At the DFT-PBEsol level, a neutral interstitial O atom (Oᵢ) in Nb₅Au₂ [I4/mmm] (35-atom cell) shows a density of electronic states g(E) within roughly 0.4 eV on either side of the Fermi level of 0.819 states/eV per atom.
At the DFT-r2SCAN level, Zn substituting for Al in Ba2WAlO6 [Fm-3m] (1 in 4) shows a density of electronic states g(E) within roughly 0.4 eV on either side of the Fermi level of 0.359 states/eV per atom.
At the DFT-r2SCAN level, Mg₂CdHgTe₄(112̄0) [P3m1] (4.6 Å film) shows an EA of 3.19 eV.
According to HSE06+D3(BJ), Bi₂OS₂ [P4/nmm] has a computed E_g of 1.40 eV. As measured, it has a band gap of 0.99 eV (tetragonal layered, CeOBiS2 type, powder, diffuse reflectance).
At the HSE12s+SOC level, a (100) film of SrScP (about 10 Å thick (on the ordered crystal's own axes), with Zr for the outermost Sc) shows a computed E_g of 0.00 eV.
According to r²SCAN-L, Mg₂Pd₃Zn(110) [P4/mmm] (8.4 Å film) (remark: doubtful) has a density of electronic states g(E) within roughly 0.2 eV on either side of the Fermi level of 0.365 states/eV per atom.
According to GAM, aluminum monoxycarbide [I4̄2d] has a K_0 of 144 GPa.
According to mBEEF, a sheet of LuInI6 [C2] (2 layers) has a computed E_g of 2.29 eV.
According to rev-vdW-DF2, Se incorporated on the S sublattice (Se_S) (site 1 of 2) in tin monosulfide [P4/m] (1 in 16) (remark: doubtful: it includes the strain energy of another functional's geometry) has a substitution energy E_sub of 0.23 eV.
According to DFT-HSE06, the (11-20) surface of CaAuSb [P63mc] (4.6 Å film) has a computed E_g of 0.68 eV.
According to DFT-r2SCAN, a neutral Sr vacancy (site 1 of 2) in Sr3Ti2SnO9 [P-3m1] (30-atom cell) (remark: doubtful) has a total magnetic moment per cell of 2 μ_B.
According to r²SCAN+rVV10, Rh₄NiZn [C2/m] has a ΔH_f of -0.06 eV/atom.